formula, symmetry, system, theory, remark, result, experiment
CrV2O3, P4/mmm, -, DFT-PBE, -, density 5.62 g/cm³; energy above competing phases 78 meV/atom; cohesive energy 5.86 eV/atom; states at Fermi level 0.54 per eV per atom, -
sodium bismuth titanate (NaBiTi2O6), No. 99, -, DFT (r2SCAN), -, calculated band gap 2.8 eV, "Bi0.5Na0.5TiO3 (rhombohedral perovskite, R3c): band gap 3.3 eV"
BaSiOTeSe, No. 33, -, HSE06+D3, -, formation energy -1.9 eV/atom, -
EuMg(CO3)2, No. 167, -, DFT (r2SCAN), the magnetic order is undecided, net magnetic moment 0.7 μB/atom, -
CrOF, No. 29, -, r2SCAN+U, -, calculated band gap 2.5 eV, -
ordered YSe0.5S0.5, No. 166, -, DFT-PBE, -, density 5.30 g/cm³; energy above competing phases -16 meV/atom; cohesive energy 5.43 eV/atom; states at Fermi level 0.36 per eV per atom, -
sodalite (Na4Al3Si3O12Cl), -, -, DFT (r2SCAN), -, volume 15 Å³/atom, volume 15.20 Å³/atom (diffraction)
iron hafnium bromide Fe2HfBr10, No. 13, -, r2SCAN+rVV10, -, formation energy -1.0 eV/atom, -
osmium silicide Os2Si, No. 139, -, DFT-PBE, -, volume 13 Å³/atom, -
radium palladium selenide Ra3PdSe5, No. 11, -, r2SCAN+rVV10, -, formation energy -1.5 eV/atom, -
LiAuF4, P-42c, -, hybrid DFT (HSE06), -, calculated least direct gap 3.97 eV, -
CsMn(CN)3, No. 139, -, r2SCAN+rVV10, -, net magnetic moment 0.0 μB/atom, -
Cu2ZnTiS4, I-42m, -, DFT (r2SCAN), -, volume 19 Å³/atom, -
B2Se3Cl3, P6/m, -, r2SCAN+rVV10, -, net magnetic moment 0.0 μB/atom, -
Bi2Te3, P-3m1, -, hybrid DFT (HSE06), -, calculated least direct gap 1.03 eV, Bi2Te3 (R-3m): smallest direct gap 0.18 eV
half-Heusler TiCoSb, F-43m, -, "HSE06, on the structure from r2SCAN, of the electrons alone, at long wavelengths", -, refractive index in HSE06 4.126; birefringence in HSE06 0.000, -
cesium rubidium zirconium iodide CsRbZrI6, No. 216, gap: HSE06, the Bethe-Salpeter equation (on r2SCAN's bands), -, binding energy of the lowest singlet exciton by the Bethe-Salpeter equation 0.845 eV; height of the first bright exciton above the lowest singlet 339 meV; total oscillator strength of the first bright exciton 1.75 per nm³; best-polarised oscillator strength of the first bright exciton 1.8 per nm³; height of the lowest singlet exciton above the lowest triplet 128.0 meV, -
OsC3O3I3, No. 2, -, r2SCAN+D3, -, formation energy -0.6 eV/atom, -
Mn-Pd compound MnPd7, No. 225, -, DFT (r2SCAN), -, largest atomic moment 4.27 μB; magnetisation 0.63 T; size of the spin polarisation at Fermi level 56 %; lead of parallel spins over the best other order 28.1 meV per magnetic atom, -
chromium borate (CrBO3), No. 167, -, r2SCAN+rVV10, -, calculated band gap 2.5 eV, -
silver tin diselenide (AgSnSe2), No. 166, -, DFT (r2SCAN), -, shear modulus 28 GPa; Young's modulus 73 GPa, -
lanthanum osmium iridium boride LaOsIrB2, No. 15, -, DFT (r2SCAN), -, shear modulus 65 GPa; Young's modulus 176 GPa, -
manganese gallium arsenide MnGa2As3, No. 44, -, DFT (r2SCAN), -, net magnetic moment 0.7 μB/atom, -
MoTeSe, No. 187, -, HSE06 with spin-orbit coupling, -, excess of the least direct gap over the band gap by HSE06 with spin-orbit coupling 0.00 eV; narrowing of HSE06's band gap by spin-orbit coupling 0.19 eV, -